Calculated properties

We ran r2SCAN+rVV10 on tetragonal Ag$_2$ZnGeTe$_4$ in I$\bar{4}$ and found that its atomic volume is 30.0 Å^3/atom.
When hexagonal Nb$_2$MoGaC$_2$ in P6$_3$/mmc is calculated with DFT-r2SCAN, the atomic volume is 13.1 Å^3/atom.
When tetragonal Ca$_4$As$_2$Se in I$\bar{4}$2d is calculated with DFT-HSE06, the atomic volume is 25.5 Å^3/atom.
When orthorhombic Cs$_2$CdBr$_4$ in Pnma is calculated with DFT-r2SCAN, the atomic volume is 41.8 Å^3/atom. Experiment gives it a volume of 40.60 Å³/atom (diffraction).
We ran DFT-r2SCAN on rhombohedral YCu$_3$S$_3$ in R$\bar{3}$ and found that its atomic volume is 17.5 Å^3/atom.
We ran DFT-r2SCAN on CoNiSb6 in C2/m and found that its atomic volume is 23.7 Å^3/atom.
We ran r2SCAN+rVV10 on monoclinic PdSiS$_3$ in C2/m and found that its atomic volume is 20.7 Å^3/atom.
We ran DFT-r2SCAN on triclinic Sr$_7$Pa$_4$MoF$_{44}$ in P1 and found that its atomic volume is 15.8 Å^3/atom.
We ran DFT-r2SCAN on tetragonal ZrZnGa$_2$ in P4/mmm and found that its atomic volume is 16.5 Å^3/atom.
When rhombohedral Ba$_7$Sr$_8$CaO$_{16}$ in R$\bar{3}$m is calculated with r2SCAN0, the atomic volume is 18.5 Å^3/atom.
When orthorhombic La$_3$BiTe$_2$ in Cmmm is calculated with DFT-r2SCAN, the atomic volume is 35.1 Å^3/atom.
We ran DFT-r2SCAN on tetragonal Ba$_2$NbO$_4$ in I4/mmm (no spin) and found that its atomic volume is 16.1 Å^3/atom.
We ran DFT-r2SCAN on cubic CdO in Pm$\bar{3}$m and found that its atomic volume is 12.1 Å^3/atom. As measured, CdO (Fm-3m) has a volume of 12.94 Å³/atom (diffraction).
We ran DFT-r2SCAN on GdOs2Al2B in P4/mmm and found that its atomic volume is 16.1 Å^3/atom.
When rhombohedral ZnPtF$_6$ in R$\bar{3}$ is calculated with r2SCAN+rVV10, the atomic volume is 11.9 Å^3/atom. In experiments on ZnPtF6 (R-3), the volume is 12.37 Å³/atom (diffraction).
When cubic Na$_2$Pt$_3$B in P4$_3$32 (no spin) is calculated with DFT-r2SCAN, the atomic volume is 14.4 Å^3/atom.
We ran HSEsol on Zn8Ge8Sb15O in C2 and found that its atomic volume is 26.5 Å^3/atom.
When RbIn3O5 in Pnma is calculated with DFT-r2SCAN, the atomic volume is 15.2 Å^3/atom.
We ran DFT-r2SCAN on Ta3Ru4Cu in Pmmm and found that its atomic volume is 15.0 Å^3/atom.
We ran DFT-HSE06 on spinel ZnGa2O4 in Fd-3m and found that its atomic volume is 10.3 Å^3/atom.
When tetragonal Ba$_3$Sn$_2$O$_7$ in I4/mmm is calculated with DFT-HSE06, the atomic volume is 15.3 Å^3/atom.
When cubic V$_2$SiO$_4$ in Fd$\bar{3}$m is calculated with r2SCAN+U, the atomic volume is 10.0 Å^3/atom.
When tetragonal Cu$_3$Au$_4$ in I4/mmm is calculated with DFT-r2SCAN, the atomic volume is 15.0 Å^3/atom.
When ZrVO4 in P2/c is calculated with DFT-r2SCAN, the atomic volume is 10.4 Å^3/atom.